First-principles data

When Rh$_3$MgIn$_2$ [P$\bar{3}$m1] is calculated with PBEsol+DMFT, the computed band-gap energy is 0.0 eV.
Experimentally, unstrained CuInSSe (alloy, I-42d) has a band gap of 1.2 eV. We ran DFT-HSE06 on CuInSSe [I2$_1$2$_1$2$_1$] (-0.75% [001] uniaxial strain) and found that its computed band-gap energy is 1.1 eV.
When Sr$_4$ZnCdBi$_4$ [Cm] is calculated with evGW0@r2SCAN, the computed band-gap energy is 0.4 eV.
We ran DFT-HSE06 on Ti2Rh2SbAs [P-4m2] and found that its computed band-gap energy is 1.5 eV.
When InGaY$_2$N$_4$ [R3m] (+3.6% uniaxial deformation along [11$\bar{2}$0], cell otherwise fixed) is calculated with DFT-HSE06, the computed band-gap energy is 1.5 eV.
We ran rVV10 on ordered Hf$_{0.5}$Ti$_{0.5}$Te$_3$ [Pm] and found that its computed band-gap energy is 0.0 eV.
When Zr$_2$Co$_2$BiSb [P$\bar{4}$m2] (2/2 superlattice) is calculated with PBEsol+U, the computed band-gap energy is 1.0 eV.
We ran DFT-HSE06 on Tl$_3$H$_2$F [I4/mmm] (with the lattice vectors of K$_3$H$_2$F) and found that its computed band-gap energy is 0.0 eV.
We ran DFT (LDA) on B$_2$NP [P$\bar{4}$m2] and found that its computed band-gap energy is 1.1 eV.
We ran PBE0 on HfPtSi [F$\bar{4}$3m] and found that its computed band-gap energy is 2.5 eV.
Experimentally, unstrained Li2O (Fm-3m) has a band gap of 8.0 eV. When Li$_2$O [Fm$\bar{3}$m] (-1.5% equibiaxial strain in (110)) is calculated with WC, the computed band-gap energy is 4.9 eV.
When ScPt$_3$Al$_2$ [P4/mmm] is calculated with OFR2, the computed band-gap energy is 0.0 eV.
We ran DFT-PBEsol on KGeP [P3m1] and found that its computed band-gap energy is 0.7 eV.
When VGe3S8 [Immm] is calculated with DFT-HSE06 (remark: not the ground state; doubtful), the computed band-gap energy is 0.0 eV.
We ran DFT-HSE06 on cubic cesium potassium aluminum chloride Cs₂KAlCl₆ [Fm3̄m, No. 225] and found that its computed band-gap energy is 6.0 eV.
We ran DFT-PBEsol on MnNi$_2$Al$_3$ [P4/mmm] and found that its computed band-gap energy is 0.0 eV.
When SrMg$_4$Sc [F$\bar{4}$3m] (+0.8% [110] uniaxial strain) is calculated with DFT-HSE06, the computed band-gap energy is 0.0 eV.
In the lab, unstrained LuPO4 (I41/amd) shows an optical gap of 8.6 eV (host exciton creation energy). We ran DFT-HSE06 on xenotime-type LuPO$_4$ (-3% [001] uniaxial strain) and found that its computed band-gap energy is 8.2 eV.
We ran DFT-HSE06 on Ga$_2$Al$_2$As$_3$Sb [Cmm2] (+3% uniaxial deformation along [010], cell otherwise fixed) and found that its computed band-gap energy is 0.9 eV.
When ordered NiIn$_{0.25}$Al$_{0.75}$ [P4/mmm] is calculated with DFT-HSE06, the computed band-gap energy is 0.0 eV.
We ran vdW-DF3-opt2 on W2IrAg [Pmmm] and found that its computed band-gap energy is 0.0 eV.
When MoVTe$_4$ [P$\bar{6}$m2] (-3% [1$\bar{1}$00] uniaxial strain) is calculated with B3LYP (remark: doubtful), the computed band-gap energy is 1.0 eV.
When Ag$_2$TlBSe$_4$ [I$\bar{4}$] is calculated with DFT-HSE06, the computed band-gap energy is 0.8 eV.
When Ta$_3$TiN$_2$ [P3m1] is calculated with WC, the computed band-gap energy is 0.0 eV.